HSEsol predicts that trigonal lithium niobate has a volume of 10.3 Å³ per atom. Measurements on it find a volume of 10.63 Å³/atom (293 K, diffraction).
rev-vdW-DF2 predicts that dolomite calcium magnesium carbonate has a volume of 10.7 Å³ per atom. As measured, it has a volume of 10.69 Å³/atom (diffraction).